Calculated properties

Q: What does PBEsol give for Cu3KRbCsAsP (No. 160) (1 + 1 superlattice)?
A: The elastic Debye temperature is 133.3 K.

Q: What does optPBE-vdW give for MgCaGeSiN4 (No. 1) (2 + 2 superlattice)?
A: The mean electron mass is 0.31 m_e.

Q: What does optPBE-vdW give for ordered Os4Al0.5Ga0.5 (No. 83) (1 + 1 superlattice)?
A: The density of states within about 0.4 eV of the Fermi level is 1.010 states/eV per atom.

Task: estimate the BEEF-vdW result for MgSrBa2Se2S2 (No. 10) (2 + 2 superlattice).
Answer: theoretical band gap 2.02 eV

Q: What does r²SCAN give for Ga2Co2Ca (No. 70)?
A: The energy of formation is -0.17 eV/atom.

Q: What does r²SCAN give for Ni2TiGe2 (No. 139)?
A: The density of states within about 0.4 eV of the Fermi level is 0.737 states/eV per atom.

Task: estimate the HSE06 result for La2MgN2 (No. 139).
Answer: density of states within about 0.4 eV of the Fermi level 0.268 states/eV per atom

Q: What does PBEsol give for Hf2Zr2C (P4/mmm) (1 + 1 superlattice)?
A: The volume is 18.8 Å³/atom.

Task: estimate the HSE06 result for LaCmCl6 (P-6).
Answer: largest spin moment on one atom 6.779 μB

Q: What does LDA give for Sn2Ir2SeS (No. 2) (4 + 4 superlattice) (remark: doubtful: it includes the strain energy of another functional's geometry)?
A: The energy of formation is -0.46 eV/atom.

Task: estimate the OFR2 result for SbRh3 (No. 221) (remark: doubtful: it includes the strain energy of another functional's geometry).
Answer: energy of formation -0.23 eV/atom

Q: What does HSE06 give for ordered Mo3Mg0.5Cd0.5 (No. 115) (2 + 2 superlattice)?
A: The theoretical band gap is 0.00 eV.

Experiment gives SnO2 (P42/mnm) a volume of 11.92 Å³/atom (diffraction).
Q: What does PET-OMat-S (machine-learned potential) give for α-PbO2-type SnO2 (Pbcn)?
A: The volume is 12.4 Å³/atom.

Q: What does PET-MAD-S 1.6 (machine-learned potential) give for AlInCu2S2Se2 (No. 1)?
A: The volume is 21.3 Å³/atom.

Task: estimate the r²SCAN result for FeAlAg2S4 (No. 82).
Answer: largest spin moment on one atom 3.655 μB

Q: What does mBEEF give for Cu2LaLiP2 (No. 164) (remark: doubtful: it includes the strain energy of another functional's geometry)?
A: The energy of formation is -0.88 eV/atom.